Calculated properties

According to G0W0@r2SCAN, trigonal RaZn3Se4 (P3121) has a bandgap calculated with G0W0 of 2.53 eV.
At the G0W0@r2SCAN level, triclinic Sn7Nb12O44 (P-1) shows a bandgap calculated with G0W0 of 4.49 eV.
At the G0W0@r2SCAN level, triclinic NbO2(NO3) (P-1) shows a bandgap calculated with G0W0 of 4.35 eV.
At the G0W0@r2SCAN level, monoclinic LiV3O8 (P21/m) shows a bandgap calculated with G0W0 of 3.01 eV.
At the G0W0@r2SCAN level, orthorhombic GaOF (Pmmn) shows a bandgap calculated with G0W0 of 5.80 eV.
According to G0W0@r2SCAN, rhombohedral Sr3(AsO4)2 (R-3m) has a bandgap calculated with G0W0 of 7.39 eV.
At the G0W0@r2SCAN level, rhombohedral Ba3As2S6 (R3c) (against: CdTe) shows a bandgap calculated with G0W0 of 3.48 eV.
At the G0W0@r2SCAN level, trigonal Li2MgO2 (P-3m1) shows a bandgap calculated with G0W0 of 8.43 eV.
According to G0W0@r2SCAN, trigonal SiC (P-3m1) has a bandgap calculated with G0W0 of 1.54 eV. As measured, SiC (phase not stated) has a band gap of 2.86 eV (single crystal, 300 K, optical absorption).
At the G0W0@r2SCAN level, tetragonal CsTaN2 (I-42d) shows a bandgap calculated with G0W0 of 3.50 eV. In the lab, CsTaN2 (Fd-3m) shows a band gap of 2.2 eV (powder, diffuse reflectance).
At the G0W0@r2SCAN level, SrLaO(OH)Se (R-3m) shows a bandgap calculated with G0W0 of 3.89 eV.
At the G0W0@r2SCAN level, rhombohedral Sc3AlO6 (R-3) shows a bandgap calculated with G0W0 of 7.26 eV.
At the G0W0@r2SCAN level, calcio-olivine (Ca2SiO4) shows a bandgap calculated with G0W0 of 7.28 eV.
According to G0W0@r2SCAN, tetragonal HgBeO2 (I-4m2) has a bandgap calculated with G0W0 of 2.08 eV.
At the G0W0@r2SCAN level, orthorhombic RbPO3 (Cmcm) shows a bandgap calculated with G0W0 of 8.34 eV.
At the G0W0@r2SCAN level, monoclinic SrAl2O4 shows a bandgap calculated with G0W0 of 7.40 eV. As measured, it has an optical gap of 6.5 eV (onset of fundamental absorption in VUV spectra).